Calculated properties

Q: What does PBE+U give for trigonal potassium manganese nickel oxide (K14MnNiO9) in P3?
A: The volume is 21 Å³ per atom.

Q: What does LDA give for tetragonal SnBiSbS4 in I-4m2?
A: The volume is 24 Å³ per atom.

Task: estimate the PBE result for TaNb3S8 in P2/m (-0.75% biaxial strain in the (001) plane).
Answer: volume 20 Å³ per atom

Q: What does vdW-DF-cx give for cubic intermetallic MgLu in Pm-3m?
A: The volume is 25 Å³ per atom.
Measurements on it find a volume of 25.33 Å³/atom (diffraction).

Q: What does PBEsol give for rhombohedral ordered CdSe0.2Te0.8 in R3m?
A: The formation energy is -0.4 eV per atom.

Q: What does GLLB-SC give for WMoSe4 in P-6m2 (+1.5% biaxial strain in the (0001) plane)?
A: The calculated band gap is 1.2 eV.
Experimentally, Mo0.5W0.5Se2 (monolayer, P63/mmc) has an optical gap of 1.65 eV (monolayer, 12 K, photoluminescence).

Q: What does PBEsol give for triclinic B4N2AsP in P1?
A: The lattice constant a is 3.278 Å, the lattice constant b is 5.083 Å, the lattice constant c is 5.507 Å, the density is 3.632 g/cm³, the mean distance to the nearest neighbour is 1.620 Å and the shortest distance from P to its first shell of neighbours is 1.890 Å.

Q: What does MACE-MPA-0 (machine-learned potential) give for rhombohedral scandium indium bismuth oxide (ScInBi2O6) in R3?
A: The bulk modulus is 84 GPa.

Q: What does PET-OMat-S (machine-learned potential) give for Hf5TiN6 in P2/m?
A: The bulk modulus is 250 GPa.

Q: What does TPSS give for cubic TaN?
A: The density of states within about 0.2 eV of the Fermi level is 0.418 states/eV per atom.

Q: What does PET-OMAD-S+D3(BJ) (machine-learned potential) give for brookite (TiO2)?
A: The volume is 10 Å³ per atom.
When it is measured, the volume is 10.72 Å³/atom (diffraction).

Q: What does MACE-MPA-0 (machine-learned potential) give for rhombohedral indium aluminum sulfide (InAlS3) in R3c?
A: The elastic constant C44 is 25.19 GPa, the Poisson's ratio (Hill average) is 0.327, the longitudinal speed of sound in a polycrystal is 5.553 km/s, the transverse speed of sound in a polycrystal is 2.818 km/s and the elastic Debye temperature is 347.3 K.